With PBEsol, we obtain for orthorhombic Ge2 Ni1 Pt1 in Pmc2_1 an average DOS within approximately ±0.2 eV of the Fermi level of 0.294 states/eV per atom.
With PET-OMat-S (machine-learned potential), we obtain for tetragonal Co3 Fe1 Mn1 Ni3 in P-4m2 (biaxial ε∥ = +2.4%, (001) plane) an average volume per atom of 11.3 Å3/atom.
Calculations on monoclinic Bi1 Sb6 in C2/m with PBEsol yield a lattice parameter a of 13.05 Å, a cell length b of 4.347 Å, a c-axis length of 9.250 Å, a ρ_calc of 7.635 g/cm³, a mean nearest-neighbor separation of 3.060 Å and a conventional unit cell angle β of 128.9 °.
With PBEsol, we obtain for Sn2GeSi in R3m (at 1.5 GPa) a lowest ω_opt(Γ) (< 0 if imaginary) of 42.69 cm⁻¹.
With GW (G0W0@PBE), we obtain for trigonal Ga1 In3 S1 Se3 in P3m1 a calculated smallest valence-to-conduction band gap at the same k-point of 1.021 eV.
Calculations on Pt8GeSi7 in Pm (-1% uniaxial strain along [001]) with PBEsol yield an average volume per atom of 15.0 Å3/atom.
With PW91, we obtain for rhombohedral Al1 In1 O3 in R-3c (remark: without LO-TO splitting) a highest-frequency Γ mode without LO–TO splitting of 693 cm⁻¹.
As measured, C1 O2 (alpha-C1 O2 (cubic), Pa-3) has a highest zone-centre phonon of 2344 cm⁻¹ (film, 65 K, infrared transmission spectroscopy). With PBE, we obtain for tetragonal C1 O2 in P4_2/mnm (at a pressure of 4.5 GPa) (remark: without LO-TO splitting) a highest-frequency Γ mode without LO–TO splitting of 1139 cm⁻¹.
Calculations on monoclinic Ga1 N5 Sc2 Y2 in Cm with revPBE yield a CBM effective mass of 0.33 m_0.
Calculations on a sheet of Sb2 Te3 with r2SCAN+D3(BJ) yield an ionization potential (IP) of 5.02 eV.
Calculations on monoclinic Mo1 O6 W1 in Pc (shear strain of +3.6% between the [001] and [010] directions) with PBE yield an E_strained − E_unstrained of 2.030 meV per atom and a shearing stress (τ) of 1.210 GPa.
Calculations on GaAlO3 in R3c with PBE yield an εs of 13.4.
With PBEsol, we obtain for orthorhombic Fe1 Se1 Te1 in Pmn2_1 a bulk modulus B0 of 122 GPa.
In experiments on N1 Zr1 (cubic, Fm-3m), the formation enthalpy is -366 kJ/mol. With PBEsol, we obtain for hexagonal N1 Zr1 in P6_3/mmc a formation energy from the elements of -1.92 eV atom⁻¹.
With PBE, we obtain for cubic Ba1 S1 in Fm-3m (same cell size and shape as PbS) a Hill-averaged shear modulus GH of 30.21 GPa, a VRH Young's modulus of 81.98 GPa, a C11 of 220.9 GPa, a C12 of 32.81 GPa and a C44 of 10.60 GPa.
Calculations on Zr2GeSiO8 in I-4 (-1% biaxial strain in the (001) plane) with HSE06@PBE yield a calculated electronic band gap of 6.31 eV.